Compound  Symmetry  Case  experiment  Functional  Remark  Result
hexagonal Lu5Ge3  P6_3/mcm  -  a = 8.24, c = 6.17 Å (hexagonal)  HSE06+D3  -  lattice constant a 8.179 Å; cell parameter along the c axis 6.097 Å
rhombohedral sodium lutetium sulfide  R-3m  -  -  PBE0  -  calculated minimum direct band gap 5.07 eV
hexagonal Sc2Al  P6_3/mmc  -  -  DFT (r2SCAN)  -  magnetization M 0.25 μB/atom
A15 niobium stannide  Pm-3n  -  volume 18.49 Å³/atom (diffraction)  r2SCAN, at 300 K with vibrations  -  mean atomic volume 18.8 Å³/atom
PbCl2-type barium bromide  -  -  volume 33.90 Å³/atom (diffraction)  vdW-DF-cx  -  mean atomic volume 33.0 Å³/atom
mullite-type BiMn2O5  -  -  a = 7.54, b = 8.534, c = 5.766 Å (diffraction, on the paper's own axes)  vdW-DF3-opt2  -  lattice constant a 7.473 Å; lattice constant b 8.585 Å; cell parameter along the c axis 5.723 Å
tetragonal CsAuI3 perovskite  I4/mmm  on the r2SCAN+rVV10 structure  band gap 1.06 eV (powder, optical absorption edge)  HSE06 with spin-orbit coupling  -  calculated minimum direct band gap 0.76 eV
monoclinic CeMoO4Cl  Pc  -  -  vdW-DF-cx  -  calculated band gap Eg 0.00 eV
chalcopyrite AIS  -  -  band gap 1.9 eV (chalcopyrite, 298 K, low-temperature form)  rVV10  -  calculated band gap Eg 0.12 eV
monoclinic thorium dicarbide  -  -  cohesive energy 7.35 eV per atom (monoclinic, atomization energy from thermochemical data at 298 K)  r2SCAN+rVV10  -  cohesive energy E_coh 7.66 eV atom⁻¹
TlSe-type thallium monosulfide  -  -  a = 7.77, c = 6.79 Å (TlSe type, polycrystal, X-ray diffraction)  hybrid DFT (HSE06)  -  lattice constant a 7.936 Å; cell parameter along the c axis 6.892 Å
NbSe3  P21/m  -  -  DFT (PBEsol)  -  formation energy per atom -0.73 eV atom⁻¹
orthorhombic lead hafnate  Pbam  -  band gap 3.4 eV (perovskite, optical measurement)  MS2  -  calculated minimum direct band gap 2.75 eV
rock-salt RbI  Fm-3m  -  RbI (Fm-3m): highest zone-centre phonon 76 cm⁻¹ (film, far-infrared transmission)  r2SCAN+D3  without LO-TO splitting  highest-frequency Γ mode without LO–TO splitting 80 cm⁻¹
indium(III) arsenide  -  on the r2SCAN+rVV10 structure  band gap 0.36 eV (zincblende, 298 K)  PBE0  -  calculated band gap Eg 0.95 eV
γ-germanium(IV) nitride  -  -  shear modulus 188 GPa (laser ultrasonics)  DFT (LDA)  -  isotropic shear modulus 177 GPa; isotropic Young's modulus 429 GPa; Poisson's ratio (polycrystalline average) 0.213; elastic stiffness coefficient c11 403 GPa; elastic stiffness coefficient c12 172 GPa; elastic stiffness coefficient c13 172 GPa
zabuyelite (lithium carbonate)  -  -  volume 9.73 Å³/atom (diffraction)  hybrid DFT (HSE06)  -  mean atomic volume 9.8 Å³/atom
Tl2S  R3  -  band gap 1.12 eV (anti-CdI2-type superstructure, optical absorption)  AM05  -  calculated minimum direct band gap 1.02 eV
ferroelectric lithium tantalate  R3c  on the r2SCAN structure  band gap 4.64 eV (optical absorption edge)  G0W0@r2SCAN, plus r2SCAN's shift by spin-orbit coupling  -  calculated band gap Eg 5.77 eV
zircon lutetium orthovanadate  -  -  a = 7.026, c = 6.231 Å (zircon)  DFT (PBE)  -  lattice constant a 7.092 Å; cell parameter along the c axis 6.257 Å
scheelite-type lead(II) molybdate  -  -  volume 14.88 Å³/atom (diffraction)  DFT (LDA)  -  mean atomic volume 14.1 Å³/atom
defect chalcopyrite cadmium indium telluride  I-4  -  -  vdW-DF-cx  -  formation energy per atom -0.30 eV atom⁻¹
hexagonal Zr5Ge3  P6_3/mcm  -  -  hybrid DFT (HSE06)  -  mean atomic volume 19.6 Å³/atom
orthorhombic yttrium orthoferrite  Pnma  -  -  r2SCAN+rVV10  without LO-TO splitting  highest-frequency Γ mode without LO–TO splitting 633 cm⁻¹
chromite (FeCr2O4)  -  -  saturation moment per atom 0.11 μB (spinel)  r2SCAN+U  -  magnetization M 0.29 μB/atom
cubic YbCd6  I23  -  volume 22.76 Å³/atom (diffraction)  PBE0  -  mean atomic volume 23.3 Å³/atom
α-zirconium monosilicide  Pnma  -  volume 17.41 Å³/atom (diffraction)  DFT (PBEsol)  -  mean atomic volume 17.3 Å³/atom
hexagonal calcium fluoride phosphate  P6_3/m  -  C33 180.5 GPa (fluorapatite, sonic velocity), C44 42.51 GPa (fluorapatite, single crystal, 298 K, natural Durango crystal, adiabatic, ultrasonic pulse superposition), C66 50.87 GPa (fluorapatite, single crystal, 298 K, natural Durango crystal, adiabatic, ultrasonic pulse superposition)  r2SCAN+rVV10  -  elastic stiffness coefficient c33 203 GPa; elastic stiffness coefficient c44 35.7 GPa; elastic stiffness coefficient c66 52.9 GPa
rock-salt barium selenide  Fm-3m  -  volume 35.94 Å³/atom (diffraction)  DFT (LDA)  -  mean atomic volume 34.0 Å³/atom
orthorhombic CsLu7Se11  Cmce  -  -  r2SCAN0  -  calculated minimum direct band gap 3.41 eV
monoclinic CaTe2O5  P2_1/c  -  -  PBE0  of the electrons alone, at long wavelengths  index of refraction (n) 1.81; birefringence Δn 0.153
CsCl-type PdIn  -  -  -  LAK  -  vL 3.80 km s⁻¹; transverse sound speed cT 1.72 km s⁻¹; ΘD 214 K